{"compound": "β-Si₃N₄", "system": "+1% uniaxial strain along [1-100]", "method": "PBE", "a-axis lattice constant [Å]": 7.710, "lattice parameter c [Å]": 2.922, "density ρ [g/cm³]": 3.119, "average nearest-neighbor distance [Å]": 1.747, "shortest bond length from Si to its first coordination sphere [Å]": 1.745, "longest Si–neighbour distance in the first coordination sphere [Å]": 1.754, "measured": "unstrained Si3N4 (β (hP14), P63/m): a = 7.608, c = 2.911 Å; unstrained Si3N4 (β, P63/m): density 3.2 g/cm³ (whisker)"}
{"compound": "L12 PtAu₃", "system": "-0.5% uniaxial strain along [111]", "method": "r²SCAN", "a-axis lattice constant [Å]": 4.076, "density ρ [g/cm³]": 19.27, "average nearest-neighbor distance [Å]": 2.876, "shortest bond length from Pt to its first coordination sphere [Å]": 2.876, "longest Pt–neighbour distance in the first coordination sphere [Å]": 2.889, "average lateral strain [%]": 0.208}
{"compound": "Fe2Cu2InAl", "space_group": "P-6m2", "method": "PBE", "a-axis lattice constant [Å]": 4.285, "lattice parameter c [Å]": 5.293, "density ρ [g/cm³]": 7.507, "average nearest-neighbor distance [Å]": 2.451, "shortest bond length from In to its first coordination sphere [Å]": 2.474, "longest In–neighbour distance in the first coordination sphere [Å]": 2.865}
{"compound": "CaCu5-type LaCo₅", "space_group": "P6/mmm, hexagonal", "method": "PBEsol", "a-axis lattice constant [Å]": 4.927, "lattice parameter c [Å]": 3.925, "density ρ [g/cm³]": 8.727, "average nearest-neighbor distance [Å]": 2.494, "shortest bond length from Co to its first coordination sphere [Å]": 2.424, "longest Co–neighbour distance in the first coordination sphere [Å]": 2.463, "measured": "a = 5.12, c = 3.98 Å, density 8.03 g/cm³ (approximate)"}
{"compound": "Gd₂LaAu₄Al₄", "space_group": "Immm, orthorhombic", "method": "PBE+U", "a-axis lattice constant [Å]": 4.081, "unit-cell edge length b [Å]": 4.548, "lattice parameter c [Å]": 26.26}
{"compound": "Cs₂Nb₂I₃Br₃", "space_group": "Amm2, orthorhombic", "system": "-1% biaxial strain in the (001) plane", "method": "LDA", "a-axis lattice constant [Å]": 5.693, "unit-cell edge length b [Å]": 7.907, "lattice parameter c [Å]": 14.23, "density ρ [g/cm³]": 5.559, "average nearest-neighbor distance [Å]": 2.856, "shortest bond length from Br to its first coordination sphere [Å]": 2.670}
{"compound": "Ga2NAs", "space_group": "R3m", "method": "PBE", "a-axis lattice constant [Å]": 3.635, "lattice parameter c [Å]": 18.28, "density ρ [g/cm³]": 5.438, "average nearest-neighbor distance [Å]": 2.117, "shortest bond length from Ga to its first coordination sphere [Å]": 1.967, "longest Ga–neighbour distance in the first coordination sphere [Å]": 2.165}
{"compound": "V3Mn3Ga5", "space_group": "P63/mmc", "method": "PBE", "a-axis lattice constant [Å]": 8.433, "lattice parameter c [Å]": 5.136}
{"compound": "ScSbSe₃", "space_group": "Cm, monoclinic", "system": "at 1 GPa", "method": "PBE+D3(BJ)", "a-axis lattice constant [Å]": 13.23, "unit-cell edge length b [Å]": 3.704, "lattice parameter c [Å]": 9.315, "density ρ [g/cm³]": 5.876, "average nearest-neighbor distance [Å]": 2.689, "Se-site bond distance averaged over the first neighbor shell [Å]": 2.836}
{"compound": "HfZr₂Ti₂N₅", "space_group": "C2/m, monoclinic", "system": "+2% biaxial strain in the (001) plane", "method": "PBE", "a-axis lattice constant [Å]": 10.16, "unit-cell edge length b [Å]": 4.564, "lattice parameter c [Å]": 7.062, "density ρ [g/cm³]": 7.646, "average nearest-neighbor distance [Å]": 2.193, "shortest bond length from N to its first coordination sphere [Å]": 2.159}
{"compound": "MnFePdNi₅", "space_group": "Amm2, orthorhombic", "method": "PBE", "a-axis lattice constant [Å]": 3.612, "unit-cell edge length b [Å]": 7.242, "lattice parameter c [Å]": 7.278, "density ρ [g/cm³]": 8.909, "average nearest-neighbor distance [Å]": 2.500, "shortest bond length from Fe to its first coordination sphere [Å]": 2.469}
{"compound": "Fe₃GaB", "space_group": "Pm3̄m, cubic", "system": "spins ferromagnetic", "method": "PBEsol", "a-axis lattice constant [Å]": 3.776, "density ρ [g/cm³]": 7.654, "average nearest-neighbor distance [Å]": 2.044}
{"compound": "Nb₂S₃Se", "space_group": "P3m1, trigonal", "system": "at 1.5 GPa", "method": "r2SCAN+D3(BJ)", "a-axis lattice constant [Å]": 3.346, "lattice parameter c [Å]": 12.09, "density ρ [g/cm³]": 5.115, "average nearest-neighbor distance [Å]": 2.483}
{"compound": "IrRhCu6", "space_group": "P-6m2", "method": "PBEsol", "a-axis lattice constant [Å]": 5.166, "lattice parameter c [Å]": 4.181, "density ρ [g/cm³]": 11.62, "average nearest-neighbor distance [Å]": 2.559, "shortest bond length from Cu to its first coordination sphere [Å]": 2.548, "longest Cu–neighbour distance in the first coordination sphere [Å]": 2.618}
{"compound": "Pb₂TiSnO₆", "space_group": "P4mm, tetragonal", "method": "PBEsol", "a-axis lattice constant [Å]": 3.992, "lattice parameter c [Å]": 8.174, "density ρ [g/cm³]": 8.627, "average nearest-neighbor distance [Å]": 2.080, "shortest bond length from O to its first coordination sphere [Å]": 1.816, "longest O–neighbour distance in the first coordination sphere [Å]": 2.105}
{"compound": "HfSn₃S₈", "space_group": "R3̄m, rhombohedral", "system": "-1.5% uniaxial strain along [1-100]", "method": "PBE", "a-axis lattice constant [Å]": 7.390, "lattice parameter c [Å]": 18.15, "density ρ [g/cm³]": 4.547, "average nearest-neighbor distance [Å]": 2.579, "shortest bond length from Hf to its first coordination sphere [Å]": 2.571, "longest Hf–neighbour distance in the first coordination sphere [Å]": 2.579}
{"compound": "NaMnAs", "space_group": "P4/nmm", "system": "+1.2% biaxial strain in the (110) plane", "method": "PBEsol", "a-axis lattice constant [Å]": 4.043, "lattice parameter c [Å]": 7.110, "density ρ [g/cm³]": 4.369, "average nearest-neighbor distance [Å]": 2.666, "shortest bond length from Na to its first coordination sphere [Å]": 3.025, "longest Na–neighbour distance in the first coordination sphere [Å]": 3.565, "measured": "unstrained NaMnAs (Cu2Sb type, P4/nmm): density 4.09 g/cm³ (measured density); unstrained NaMnAs (P4/nmm): a = 4.206, c = 7.077 Å (neutron powder diffraction)"}
{"compound": "MnTe", "space_group": "P63/mmc", "system": "at 3 GPa", "method": "PBEsol", "a-axis lattice constant [Å]": 3.893, "lattice parameter c [Å]": 6.080, "density ρ [g/cm³]": 7.596, "average nearest-neighbor distance [Å]": 2.713, "shortest bond length from Mn to its first coordination sphere [Å]": 2.713, "longest Mn–neighbour distance in the first coordination sphere [Å]": 3.040, "measured": "MnTe (hexagonal, P63/mmc) at ambient pressure: a = 4.15, c = 6.71 Å, density 6 g/cm³ (298 K)"}
{"compound": "Ta₂Nb₃N₅", "space_group": "P6̄m2, hexagonal", "method": "PBEsol", "a-axis lattice constant [Å]": 2.931, "lattice parameter c [Å]": 14.32, "density ρ [g/cm³]": 11.08, "average nearest-neighbor distance [Å]": 2.214}
{"compound": "Sc2TaNbN4", "space_group": "P3m1", "method": "PBE", "a-axis lattice constant [Å]": 3.088, "lattice parameter c [Å]": 21.24, "density ρ [g/cm³]": 7.949, "average nearest-neighbor distance [Å]": 2.206, "shortest bond length from Nb to its first coordination sphere [Å]": 2.143, "longest Nb–neighbour distance in the first coordination sphere [Å]": 2.274}
{"compound": "Au₃CuSn₄", "space_group": "P2/m, monoclinic", "system": "-3% uniaxial strain along [001]", "method": "r²SCAN", "a-axis lattice constant [Å]": 5.491, "unit-cell edge length b [Å]": 4.404, "lattice parameter c [Å]": 7.196, "density ρ [g/cm³]": 10.78, "average nearest-neighbor distance [Å]": 2.747, "shortest bond length from Sn to its first coordination sphere [Å]": 2.741}
{"compound": "YAg4In", "space_group": "F-43m", "method": "LDA", "a-axis lattice constant [Å]": 7.662, "density ρ [g/cm³]": 9.380, "average nearest-neighbor distance [Å]": 2.864, "shortest bond length from Ag to its first coordination sphere [Å]": 2.708, "longest Ag–neighbour distance in the first coordination sphere [Å]": 2.710}
{"compound": "SiO₂", "space_group": "Pna2₁, orthorhombic", "system": "-0.75% uniaxial strain along [001]", "method": "PBE", "a-axis lattice constant [Å]": 5.136, "unit-cell edge length b [Å]": 7.107, "lattice parameter c [Å]": 5.045, "density ρ [g/cm³]": 2.167, "average nearest-neighbor distance [Å]": 1.626, "shortest bond length from Si to its first coordination sphere [Å]": 1.626, "measured": "unstrained SiO2 (amorphous, fused quartz glass): density 2.2 g/cm³ (293 K)"}
{"compound": "Ga₅AlN₆", "space_group": "P31m, trigonal", "method": "PBEsol", "a-axis lattice constant [Å]": 5.488, "lattice parameter c [Å]": 5.156, "density ρ [g/cm³]": 5.675, "average nearest-neighbor distance [Å]": 1.922, "shortest bond length from Al to its first coordination sphere [Å]": 1.893, "longest Al–neighbour distance in the first coordination sphere [Å]": 1.897}
{"compound": "DyFe₂Co₂B", "space_group": "Cmm2, orthorhombic", "method": "PBE", "a-axis lattice constant [Å]": 5.033, "unit-cell edge length b [Å]": 8.793, "lattice parameter c [Å]": 6.849}
{"compound": "CaZn₂P₂", "space_group": "P3̄m1, trigonal", "system": "-1.5% biaxial strain in the (11-20) plane", "method": "PBEsol", "a-axis lattice constant [Å]": 3.950, "lattice parameter c [Å]": 6.631, "density ρ [g/cm³]": 4.267, "average nearest-neighbor distance [Å]": 2.479, "shortest bond length from Zn to its first coordination sphere [Å]": 2.386, "longest Zn–neighbour distance in the first coordination sphere [Å]": 2.481, "measured": "unstrained CaZn2P2 (P-3m1): a = 4.038, c = 6.836 Å (diffraction)"}
{"compound": "MoReS₄", "space_group": "Pm, monoclinic", "system": "+1% uniaxial strain along [100]", "method": "r2SCAN+D3(BJ)", "a-axis lattice constant [Å]": 5.578, "unit-cell edge length b [Å]": 3.141, "lattice parameter c [Å]": 6.367, "density ρ [g/cm³]": 6.380, "average nearest-neighbor distance [Å]": 2.382, "shortest bond length from S to its first coordination sphere [Å]": 2.366}
{"compound": "InPS₄", "space_group": "I4̄, tetragonal", "system": "at 3 GPa", "method": "PBE", "a-axis lattice constant [Å]": 5.527, "lattice parameter c [Å]": 9.021, "density ρ [g/cm³]": 3.302, "average nearest-neighbor distance [Å]": 2.123, "shortest bond length from P to its first coordination sphere [Å]": 2.049, "longest P–neighbour distance in the first coordination sphere [Å]": 2.049, "measured": "InPS4 (I-4) at ambient pressure: a = 5.6, c = 9.02 Å (structure determination); InPS4 (tetragonal, I-4) at ambient pressure: density 3.177 g/cm³ (calculated from X-ray cell)"}
{"compound": "Bi₄SeTe₅", "system": "sheet", "method": "PBE", "a-axis lattice constant [Å]": 4.378, "unit-cell edge length b [Å]": 7.586, "average nearest-neighbor distance [Å]": 3.053, "out-of-plane distance between the outermost atoms [Å]": 7.641, "shortest bond length from Se to its first coordination sphere [Å]": 2.872, "longest Se–neighbour distance in the first coordination sphere [Å]": 2.915}
{"compound": "antifluorite Mg₂Sn", "system": "at 2 GPa", "method": "PBEsol", "a-axis lattice constant [Å]": 6.649, "density ρ [g/cm³]": 3.782, "average nearest-neighbor distance [Å]": 2.879, "shortest bond length from Sn to its first coordination sphere [Å]": 2.879, "longest Sn–neighbour distance in the first coordination sphere [Å]": 2.879, "relative volume change [%]": -4.087, "measured": "Mg2Sn (antifluorite, Fm-3m) at ambient pressure: density 3.53 g/cm³; Mg2Sn (β, fcc, Fm-3m) at ambient pressure: a = 6.8 Å"}
{"compound": "CuIn₂GeO₆", "space_group": "P6̄m2, hexagonal", "method": "LDA", "a-axis lattice constant [Å]": 3.396, "lattice parameter c [Å]": 11.39, "density ρ [g/cm³]": 6.741, "average nearest-neighbor distance [Å]": 1.932, "shortest bond length from In to its first coordination sphere [Å]": 2.090, "longest In–neighbour distance in the first coordination sphere [Å]": 2.316}
{"compound": "EuW2Fe10", "space_group": "Immm", "method": "PBE+U", "a-axis lattice constant [Å]": 4.697, "unit-cell edge length b [Å]": 8.604, "lattice parameter c [Å]": 8.715}